cubic manganese(III) oxide, neutral Cu in an interstitial position, 40-atom supercell by GGA-PBEsol => calculated occupied-unoccupied gap 0.000 eV
ordered In0.5Ga0.5As (R3m), neutral vacancy on the As sublattice (next to 1 Ga and 3 In), 32-atom supercell by r²SCAN (remark: doubtful) => net spin magnetic moment per cell 0.333 μ_B, maximum spin magnetic moment on a single atom 0.022 μ_B
hcp strontium (P6_3/mmc) by GGA-PBEsol => V/N 52.3 Å³ per atom [measured: Sr (Fm-3m): volume 56.32 Å³/atom (diffraction)]
SnGeBi4Se8 (Cm) by HSE => calculated bandgap energy 0.23 eV
Zr2CO(110) surface (P4/mmm), 4.6 Å thin film by GGA-PBEsol => average nearest-neighbor distance 2.238 Å, distance between the top and bottom atomic planes of the slab 2.402 Å, smallest interatomic separation 2.202 Å
Ga4TeSeS2 (P3m1), neutral vacancy on the Ga sublattice (site 2 of 4), 32-atom supercell by PBE+D3(BJ) (remark: doubtful: the moment doesn't fit the electron count, so bands are partly filled on this k-mesh) => calculated occupied-unoccupied gap 0.000 eV
Au3AgIn(11-20) surface (P3m1), 4.6 Å thin film by GGA-PBE => electronic DOS in a window of about ±0.2 eV centered on the Fermi energy 0.284 states/eV per atom
NaCl-type neodymium monoxide(001) surface, 5.0 Å thin film by SevenNet-l3i5 (machine-learned potential) => surface formation energy 0.63 J/m²
Sb2SeTe2 (Pm) by MACE-MPA-0 (machine-learned potential) (remark: doubtful: it includes the strain energy of another functional's geometry) => E_f -0.18 eV per atom
Hf4S4TeSe3, 2D sheet by r²SCAN => alloy formation energy referenced to the corresponding HfSSe and HfSTe sheets -0.036 meV/atom
ScBiO2S (Cmcm) by MACE-MPA-0 (machine-learned potential) => V/N 16.2 Å³ per atom
AlN (aluminum nitride), film with its surfaces parallel to the (110) planes, approx. thickness 11 Å, B instead of the outermost Al by HSE06@PBE => electron affinity (EA) 4.80 eV